Crystal & Space group & Case & Method & Remark & Formation energy per atom [eV per atom] & measured \\
\hline
Pd6CuAl2 & Fmmm & - & PET-OMAD-S (machine-learned potential) & - & -0.61 & - \\
Co$_{2}$NiRh & I4/mmm & - & SevenNet-l3i5 (machine-learned potential) & - & 0.04 & - \\
N$_{8}$Ti$_{3}$VZr$_{2}$ & Cm & - & DFT (r2SCAN) & - & -1.64 & - \\
BaGa$_{2}$Ni & Cmcm & - & DFT (PBEsol) & - & -0.46 & - \\
NiSn$_{2}$ & Pnma & - & DFT (r2SCAN) & - & -0.05 & - \\
STe$_{3}$Zn$_{4}$ & P$\bar{4}$3m & - & hybrid DFT (HSE06) & - & -0.65 & - \\
Pb$_{5}$S$_{4}$Se & I4/m & - & PET-MAD-S 1.6 (machine-learned potential) & - & -0.70 & - \\
As$_{3}$Cd$_{4}$Cs$_{2}$Rb$_{2}$Sb & I4mm & - & hybrid DFT (HSE06) & - & -0.47 & - \\
AlCoCr$_{2}$Y$_{2}$ & C2/m & - & DFT (r2SCAN) & doubtful: it includes the strain energy of another functional's geometry & 0.19 & - \\
AsBaMn$_{2}$P & I4mm & - & hybrid DFT (HSE06) & doubtful: it includes the strain energy of another functional's geometry & -0.43 & - \\
MnFePdNi & P3m1 & - & TM & doubtful: it includes the strain energy of another functional's geometry & 0.11 & - \\
SiTi$_{2}$ & I4/mcm & - & DFT (PBEsol) & - & -0.73 & - \\
Mg$_{2}$RhSi & P6$_{3}$/mmc & - & r²SCAN+rVV10 & - & -0.57 & - \\
bismuth telluride & Pnma & - & DFT (LDA) & doubtful: it includes the strain energy of another functional's geometry & -0.15 & Bi2Te3 (R-3m): formation enthalpy = -79.21 kJ/mol (powder, 298 K, EMF of concentration cells) \\
CoGeW & P$\bar{6}$2m & - & hybrid DFT (HSE06) & doubtful: it includes the strain energy of another functional's geometry & 0.15 & - \\
Ni6Ga2N & Fm-3m & - & DFT (LDA) & doubtful: it includes the strain energy of another functional's geometry & -0.34 & - \\
niobium oxide dibromide & C2 & isolated sheet, thickness 1 layer & r²SCAN+D3(BJ) & - & -1.85 & - \\
AgAlZr & P$\bar{6}$2m & - & r²SCAN+SOC & doubtful: it includes the strain energy of another functional's geometry & -0.27 & - \\
RhSnY$_{2}$ & P2$_{1}$/m & - & hybrid DFT (HSE06) & doubtful: it includes the strain energy of another functional's geometry & -0.95 & - \\
AlInMgO$_{6}$Sn & R3 & - & DFT (r2SCAN) & - & -2.45 & - \\
Cu$_{4}$Ni$_{4}$Pd & I4/mmm & - & optPBE-vdW & doubtful: it includes the strain energy of another functional's geometry & 0.02 & - \\
CsS3 & P-1 & - & rMS-RPBEl & doubtful: it includes the strain energy of another functional's geometry & -0.51 & - \\
BrCl$_{5}$HgInTl & P1 & - & DFT (PBEsol) & - & -0.93 & - \\
C40 vanadium disilicide & P6$_{2}$22 & - & RPA@r²SCAN & - & -0.40 & formation enthalpy = -122 kJ/mol, or -0.422 eV/atom (298 K, Knudsen effusion mass spectrometry) \\